Within PBE+D3(BJ), BaAlGe (P-6m2) (+2.25% biaxial strain in the (0001) plane, other dimensions held) is found to have a D(E) averaged from about 0.2 eV below to about 0.2 eV above EF of 0.547 states/eV per atom, a Fermi-surface average of vF of 4.648 10⁵ m/s, a strain-induced change in total energy of 11.00 meV atom⁻¹ and an avg. in-plane stress (+ = tension) of 2.664 GPa.
cubic SRO (Pm3̄m, no. 221) was studied in r²SCAN, where its D(E) averaged from about 0.2 eV below to about 0.2 eV above EF equals 0.239 states/eV per atom, its spin polarization P close to the Fermi level equals -58.78 % and its highest spin magnetic moment among all atomic sites equals 1.635 μ_B. In experiments on SrRuO3 (perovskite, Pnma), the ordered moment is 1.4 μB (for Ru, neutron diffraction).
ordered TiSi₀.₅Ge₀.₅ (Pmmm, no. 47) (+1.5% biaxial strain in the (001) plane, other dimensions held) was studied in GGA-PBE, where its D(E) averaged from about 0.2 eV below to about 0.2 eV above EF equals 0.585 states/eV per atom and its avg. in-plane stress (+ = tension) equals 4.618 GPa.
Within GGA-PBE, ZrTaVSi₆ (P2, no. 3) (-0.75% uniaxial strain along [010]) is found to have a D(E) averaged from about 0.2 eV below to about 0.2 eV above EF of 0.272 states/eV per atom, a strain-induced change in total energy of 1.072 meV atom⁻¹ and a stress along the uniaxial loading direction (positive for tension) of -2.986 GPa.
CaCuSi (P6̄2m, no. 189) was studied in WC, where its D(E) averaged from about 0.2 eV below to about 0.2 eV above EF equals 0.504 states/eV per atom.
Within GGA-PBEsol, aluminum phosphide (P6₃/mmc, no. 194) is found to have a D(E) averaged from about 0.2 eV below to about 0.2 eV above EF of 0.167 states/eV per atom, a Fermi-surface average of vF of 4.051 10⁵ m/s and an energy difference ΔE with respect to the zincblende phase of 256.6 meV atom⁻¹.
Within PBE+D3(BJ), ScTaP₂Cl₂ (P2/m, no. 10) (at 4 GPa) is found to have a D(E) averaged from about 0.2 eV below to about 0.2 eV above EF of 0.398 states/eV per atom.
Rb₂CdHfSe₄ (P6̄m2, no. 187) (+1.5% biaxial strain in the (0001) plane, other dimensions held) was studied in GGA-PBE (remark: doubtful), where its D(E) averaged from about 0.2 eV below to about 0.2 eV above EF equals 0.560 states/eV per atom.
Within r²SCAN, 2H-silver (started as hcp) is found to have a D(E) averaged from about 0.2 eV below to about 0.2 eV above EF of 0.266 states/eV per atom and a Fermi-surface average of vF of 14.43 10⁵ m/s.
Within GGA-PBEsol, Co2NiIn (I4/mmm) is found to have a D(E) averaged from about 0.2 eV below to about 0.2 eV above EF of 1.316 states/eV per atom, a Fermi-surface average of vF of 2.186 10⁵ m/s, a spin polarization P close to the Fermi level of -73.38 % and a highest spin magnetic moment among all atomic sites of 1.335 μ_B.
Within GGA-PBE, a 2D sheet of VSnS₂Se₂ (-1.5% uniaxial strain in its plane, at right angles to a shortest lattice vector) is found to have a D(E) averaged from about 0.2 eV below to about 0.2 eV above EF of 0.513 states/eV per atom, a spin polarization P close to the Fermi level of 61.83 %, a highest spin magnetic moment among all atomic sites of 0.926 μ_B, a strain-induced change in total energy of 1.902 meV atom⁻¹ and a σ2D (uniaxial, tensile positive) of -0.959 N/m.
Within GGA-PBEsol, a sheet of NbPtS4 (+1.2% biaxial strain in its plane) (remark: doubtful: the average over energy may be far from the value at the Fermi level itself, and can even change the other way) is found to have a D(E) averaged from about 0.2 eV below to about 0.2 eV above EF of 0.584 states/eV per atom.
Ir₂PtNiSi₄ (Pm, no. 6) (on the lattice of Co2PtNiSi4) was studied in GGA-PBE (remark: doubtful: the k-mesh, or the interpolation on it, may be too coarse), where its D(E) averaged from about 0.2 eV below to about 0.2 eV above EF equals 0.224 states/eV per atom.
Ga4AsSb3 (P3m1) was studied in GGA-PBEsol, where its D(E) averaged from about 0.2 eV below to about 0.2 eV above EF equals 0.039 states/eV per atom.
Within GGA-PBEsol, YbSi (Cmcm) is found to have a D(E) averaged from about 0.2 eV below to about 0.2 eV above EF of 1.915 states/eV per atom.
Ge₂SiC (Pmm2, no. 25) was studied in vdW-DF-cx, where its D(E) averaged from about 0.2 eV below to about 0.2 eV above EF equals 0.148 states/eV per atom.
Within PBEsol+SOC, Lu₂AsN₂ (I4/mmm, no. 139) (at 2 GPa) (remark: doubtful) is found to have a D(E) averaged from about 0.2 eV below to about 0.2 eV above EF of 0.437 states/eV per atom.
potassium tetrafluoroargentate(II) (C2/m, no. 12) was studied in PBE+D3(BJ), where its D(E) averaged from about 0.2 eV below to about 0.2 eV above EF equals 0.601 states/eV per atom.
NiPtAsI (P3m1, no. 156) (at 2 GPa) was studied in GGA-PBE, where its D(E) averaged from about 0.2 eV below to about 0.2 eV above EF equals 0.594 states/eV per atom and its Fermi-surface average of vF equals 3.561 10⁵ m/s.
Within GGA-PBE, Mg (Fm-3m) is found to have a D(E) averaged from about 0.2 eV below to about 0.2 eV above EF of 0.465 states/eV per atom, a G_Hill of 16.31 GPa, a Young's modulus (Voigt–Reuss–Hill average) of 42.55 GPa, a VRH Poisson's ratio of 0.304, a longitudinal sound speed in the polycrystalline material of 5.742 km s⁻¹ and a speed of sound (shear waves, polycrystal) of 3.044 km s⁻¹. Experimentally, Mg (A3, P63/mmc) has a shear modulus of 17.3 GPa (298 K). Experimentally, Mg (P63/mmc) has a transverse speed of sound of 3.05 km/s (polycrystal, 295 K). Experimentally, Mg (hcp, P63/mmc) has a Poisson's ratio of 0.28. Experimentally, Mg (hexagonal, P63/mmc) has a Young's modulus of 45 GPa. Experimentally, Mg (phase not stated) has a longitudinal speed of sound of 5.77 km/s (polycrystal, drawn and annealed).
Within GGA-PBEsol, MnFeAuAl (F4̄3m, no. 216) (remark: doubtful) is found to have a D(E) averaged from about 0.2 eV below to about 0.2 eV above EF of 0.401 states/eV per atom and a spin polarization P close to the Fermi level of 52.91 %.
Within GGA-PBEsol, Sr₂TiNbO₆ (Fm3̄m, no. 225) (+0.5% uniaxial strain along [110]) is found to have a D(E) averaged from about 0.2 eV below to about 0.2 eV above EF of 0.204 states/eV per atom, a strain-induced change in total energy of 0.222 meV atom⁻¹ and a stress along the uniaxial loading direction (positive for tension) of 1.223 GPa.
Within GGA-PBE, BVC₂ (R3m, no. 160) is found to have a D(E) averaged from about 0.2 eV below to about 0.2 eV above EF of 0.095 states/eV per atom.
Within GGA-PBE, NbWO₄ (Cmmm, no. 65) (-2.4% biaxial strain in the (100) plane) is found to have a D(E) averaged from about 0.2 eV below to about 0.2 eV above EF of 0.447 states/eV per atom, a strain-induced change in total energy of 27.29 meV atom⁻¹ and an avg. in-plane stress (+ = tension) of -16.88 GPa.
Within GGA-PBEsol, ZrMoN₂ (P3̄m1, no. 164) is found to have a D(E) averaged from about 0.2 eV below to about 0.2 eV above EF of 0.312 states/eV per atom and a Fermi-surface average of vF of 3.639 10⁵ m/s.
GaSe (P63/mmc) (+2% biaxial strain in the (11-20) plane) was studied in MS2, where its D(E) averaged from about 0.2 eV below to about 0.2 eV above EF equals 0.302 states/eV per atom.
TiPt2NiSi4 (Pm) (+2.4% biaxial strain in the (010) plane, other dimensions held) was studied in GGA-PBE, where its D(E) averaged from about 0.2 eV below to about 0.2 eV above EF equals 0.610 states/eV per atom, its strain-induced change in total energy equals 16.65 meV atom⁻¹ and its avg. in-plane stress (+ = tension) equals 7.373 GPa.
Within rSCAN, HfTiN (Cmmm, no. 65) is found to have a D(E) averaged from about 0.2 eV below to about 0.2 eV above EF of 0.430 states/eV per atom.
Within LDA, W₂Si₃C₅ (P3m1, no. 156) is found to have a D(E) averaged from about 0.2 eV below to about 0.2 eV above EF of 0.354 states/eV per atom.
Within LDA (VWN), PbGe (F4̄3m, no. 216) is found to have a D(E) averaged from about 0.2 eV below to about 0.2 eV above EF of 0.176 states/eV per atom and a Fermi-surface average of vF of 8.418 10⁵ m/s.
Within r²SCAN, Pt₃NiAl₄ (R3, no. 146) (+0.5% biaxial strain in the (0001) plane) is found to have a D(E) averaged from about 0.2 eV below to about 0.2 eV above EF of 0.182 states/eV per atom, a strain-induced change in total energy of 0.742 meV atom⁻¹ and an avg. in-plane stress (+ = tension) of 1.633 GPa.
PdIr3Ge4 (Pm) was studied in LDA, where its D(E) averaged from about 0.2 eV below to about 0.2 eV above EF equals 0.325 states/eV per atom.